Computed values

Task: estimate the MS-PBEl result for hexagonal GeC (P-6m2, hexagonal).
Answer: mean atomic volume 11 Å3/atom

Q: What does hybrid DFT (HSE06) give for rhombohedral MoPbF₆ (R-3, rhombohedral)?
A: The mean atomic volume is 21 Å3/atom.

Task: estimate the hybrid DFT (HSE06) result for tetragonal Zn₃Au₂Pt (P4/mmm, tetragonal).
Answer: mean atomic volume 15 Å3/atom

Q: What does DFT (r2SCAN) give for AgCu2AsTe4 (I-42m)?
A: The mean atomic volume is 28 Å3/atom.

Q: What does DFT (r2SCAN) give for Si3C2Ge (I-4m2) (+3% biaxial strain in the (100) plane)?
A: The mean atomic volume is 14 Å3/atom.

Task: estimate the rev-vdW-DF2 result for hexagonal AlCuY (P-62m, hexagonal).
Answer: mean atomic volume 19 Å3/atom

Task: estimate the DFT (r2SCAN) result for tetragonal ZnPdLa₂As₂O₂ (P-4m2, tetragonal) (+0.8% uniaxial strain parallel to [100]).
Answer: mean atomic volume 19 Å3/atom

Task: estimate the PET-OMat-S (machine-learned potential) result for rhombohedral AgNaBr₂ (R-3m, rhombohedral).
Answer: mean atomic volume 26 Å3/atom

Q: What does MACE-MPA-0+D3(BJ) (machine-learned potential) give for rhombohedral IrNaS₂ (R-3m, rhombohedral)?
A: The mean atomic volume is 17 Å3/atom.

Task: estimate the DFT (r2SCAN) result for orthorhombic LaGe₅ (Immm, orthorhombic) ((100) biaxial strain, ε = +2.25%).
Answer: mean atomic volume 22 Å3/atom

Q: What does DFT (LDA) give for 3R-InSe ((0001) biaxial strain, ε = +2.4%)?
A: The mean atomic volume is 29 Å3/atom.

Task: estimate the PET-OMAD-S (machine-learned potential) result for Ru4RhAl5 (P4/m).
Answer: mean atomic volume 13 Å3/atom

Task: estimate the PET-OMat-S (machine-learned potential) result for Sc2CH2 (P-3m1) (+1% biaxial strain in the (0001) plane).
Answer: mean atomic volume 11 Å3/atom

As measured, Bi2ZnK4 (C2221) has a volume of 40.82 Å³/atom (293 K, diffraction).
Q: What does PET-OMAD-S (machine-learned potential) give for rhombohedral Bi₂ZnK₄ (R-3m, rhombohedral)?
A: The mean atomic volume is 43 Å3/atom.

As measured, AuSrSb (P63/mmc) has a volume of 27.40 Å³/atom (diffraction).
Task: estimate the DFT (PBEsol) result for hexagonal AuSrSb (P-6m2, hexagonal).
Answer: mean atomic volume 27 Å3/atom

Task: estimate the hybrid DFT (HSE06) result for rock-salt BaO (Fm-3m, cubic).
Answer: mean atomic volume 21 Å3/atom

Q: What does AM05 give for SrNiZnGe2 (I4mm)?
A: The mean atomic volume is 19 Å3/atom.

Task: estimate the DFT (PBEsol) result for Na2HfAs2 (P-3m1).
Answer: mean atomic volume 23 Å3/atom

Task: estimate the hybrid DFT (HSE06) result for tetragonal ordered Zr₀.₅Ti₁.₅Ta (P4/mmm, tetragonal).
Answer: mean atomic volume 19 Å3/atom

Task: estimate the DFT (r2SCAN) result for monoclinic AlCdCuS₃ (Cm, monoclinic) ((001) biaxial strain, ε = +1%).
Answer: mean atomic volume 21 Å3/atom

Task: estimate the DFT (PBEsol) result for orthorhombic PdPtMg₂ (Cmmm, orthorhombic).
Answer: mean atomic volume 15 Å3/atom

Task: estimate the DFT (PBEsol) result for orthorhombic Pb₅SnSiO₈ (Imm2, orthorhombic).
Answer: mean atomic volume 19 Å3/atom

Task: estimate the hybrid DFT (HSE06) result for Pd2HgCu3 (P4/mmm).
Answer: mean atomic volume 14 Å3/atom

Q: What does r2SCAN+SOC give for monoclinic GaIn₂YN₄ (Pm, monoclinic)?
A: The mean atomic volume is 15 Å3/atom.

In experiments on PtNiF6 (R-3), the volume is 12.00 Å³/atom (diffraction).
Task: estimate the hybrid DFT (HSE06) result for rhombohedral PtNiF₆ (R-3, rhombohedral).
Answer: mean atomic volume 13 Å3/atom

When unstrained CdSe (P63mc) is measured, the volume is 28.05 Å³/atom (diffraction).
Task: estimate the DFT (LDA) result for wurtzite CdSe (P63mc) (+2% biaxial strain in the (10-10) plane).
Answer: mean atomic volume 28 Å3/atom

Task: estimate the LAK result for cubic ZnBe₃Se₄ (P-43m, cubic).
Answer: mean atomic volume 19 Å3/atom

Q: What does GAM give for HfMnCoGe (F-43m)?
A: The mean atomic volume is 13 Å3/atom.

Q: What does PET-OMat-S (machine-learned potential) give for monoclinic Fe₂La₂Si₂C (C2/m, monoclinic)?
A: The mean atomic volume is 18 Å3/atom.

Task: estimate the MS-PBEl result for tetragonal Ag₂CuMg₃ (P4/mmm, tetragonal).
Answer: mean atomic volume 17 Å3/atom

Task: estimate the hybrid DFT (HSE06) result for Hg4Se2STe (Pm).
Answer: mean atomic volume 30 Å3/atom

As measured, unstrained Pd3Ta (I4/mmm) has a volume of 15.01 Å³/atom (diffraction).
Task: estimate the DFT (r2SCAN) result for TiAl3-type Pd₃Ta (+1.2% uniaxial strain parallel to [100]).
Answer: mean atomic volume 15 Å3/atom